DFT results

Formula & Space group & System & measured & Method & Remark & Result \\
\hline
WSe$_2$ & P-6m2 & +3.6% [11-20]/[1-100] shear strain & WSe2 (1H monolayer, P63/mmc): hole mass = 0.4 m_e (monolayer, doped, scanning SET compressibility) & DFT (r2SCAN) & - & orientationally averaged effective hole mass (harmonic average) 0.935 mₑ \\
AuSb$_3$O$_6$ & P2/m & under 10 GPa & - & TASK & doubtful & orientationally averaged effective hole mass (harmonic average) 2.037 mₑ \\
In5BAlN7 & R3m & - & - & DFT (r2SCAN) & - & orientationally averaged effective hole mass (harmonic average) 0.747 mₑ \\
C4H7I2NTe2 & Cc & +3.6% uniaxial strain along [001] & - & DFT-PBEsol & - & orientationally averaged effective hole mass (harmonic average) 3.033 mₑ \\
CISb & Pmmn & - & - & rev-vdW-DF2 & - & orientationally averaged effective hole mass (harmonic average) 1.012 mₑ \\
BiSbOTe$_2$ & Cmc2$_1$ & - & - & DFT (r2SCAN) & - & orientationally averaged effective hole mass (harmonic average) 0.438 mₑ \\
CaS$_2$C$_2$O$_6$F$_6$ & R-3 & - & - & PBEsol+D3(BJ) & doubtful & orientationally averaged effective hole mass (harmonic average) 5.091 mₑ \\
C$_6$H$_6$Se$_4$ & P2$_1$ & under 1 GPa & - & r2SCAN+D3(BJ) & - & orientationally averaged effective hole mass (harmonic average) 1.615 mₑ \\
SeOCl$_2$ & Pca2$_1$ & - & - & DFT (LDA) & doubtful & orientationally averaged effective hole mass (harmonic average) 1.386 mₑ \\
Mg2V2O7 & P-1 & -1.5% biaxial strain in the (001) plane & - & r2SCAN+D3(BJ) & doubtful & orientationally averaged effective hole mass (harmonic average) 3.289 mₑ \\
CaP$_4$ & P2$_1$/c & - & - & DFT (LDA) & doubtful: the gap is so narrow that the bands may be inverted & orientationally averaged effective hole mass (harmonic average) 0.514 mₑ \\
NiO & R-3m & uniaxially strained by +0.75% along [1-100] & unstrained NiO (R-3m): ordered moment = 1.94 μB (for Ni, 2 K, neutron powder diffraction); unstrained NiO (rocksalt, Fm-3m): hole mass = 6 m_e & PBEsol+U & - & orientationally averaged effective hole mass (harmonic average) 0.923 mₑ; largest local magnetic moment (spin contribution) 1.718 μ_B; E$_{strained}$ − E$_{unstrained}$ 0.337 meV/atom; σ$_{uniaxial}$ (tensile > 0) 1.966 GPa \\
Ba$_5$Bi$_2$OS & P4/mmm & - & - & TASK & - & orientationally averaged effective hole mass (harmonic average) 0.331 mₑ \\
InGaZnO$_4$ & R3m & +1.5% (11-20) biaxial strain & - & r2SCAN+D4 & - & orientationally averaged effective hole mass (harmonic average) 1.208 mₑ \\
zinc-blende BP & - & - & - & DFT-PBEsol & - & orientationally averaged effective hole mass (harmonic average) 0.277 mₑ \\
H$_8$TiP$_2$F$_6$ & P-3m1 & - & - & rev-vdW-DF2 & doubtful & orientationally averaged effective hole mass (harmonic average) 8.803 mₑ \\
Al$_4$CO$_4$ & Cmc2$_1$ & (001)-plane biaxial strain: +2%, cell clamped out of plane & - & DFT (r2SCAN) & doubtful & orientationally averaged effective hole mass (harmonic average) 6.077 mₑ \\
hexagonal diamond Si & - & +1.5% [11-20]/[0001] shear strain & unstrained Si (Fd-3m): hole mass = 0.537 m_e & DFT (r2SCAN) & - & orientationally averaged effective hole mass (harmonic average) 0.261 mₑ; E$_{strained}$ − E$_{unstrained}$ 0.758 meV/atom; shear stress 0.804 GPa \\
Al$_2$PSb & I-42d & uniaxially strained by -2.4% along [100], zero transverse strain & - & MS1 & - & orientationally averaged effective hole mass (harmonic average) 0.339 mₑ \\
YInCl$_6$ & C2/c & - & - & v2-sregTM & - & orientationally averaged effective hole mass (harmonic average) 1.585 mₑ \\
Li2Si3O7 & Pbcm & -0.8% uniaxial strain along [100] & - & r2SCAN+rVV10 & doubtful & orientationally averaged effective hole mass (harmonic average) 4.900 mₑ \\
PbCd$_4$Se$_5$ & R3m & - & - & DFT-PBEsol & - & orientationally averaged effective hole mass (harmonic average) 0.788 mₑ \\
BaSr$_2$CaS$_4$ & Cmmm & -2% (001) biaxial strain & - & TPSS & - & orientationally averaged effective hole mass (harmonic average) 0.548 mₑ \\
Ca3SbBrCl2 & P4/mmm & - & - & DFT-PBEsol & - & orientationally averaged effective hole mass (harmonic average) 0.335 mₑ; Voigt–Reuss–Hill shear modulus 21.96 GPa; Young's modulus E in the Hill approximation 54.41 GPa; single-crystal elastic constant C11 82.23 GPa; single-crystal elastic constant C12 9.74 GPa \\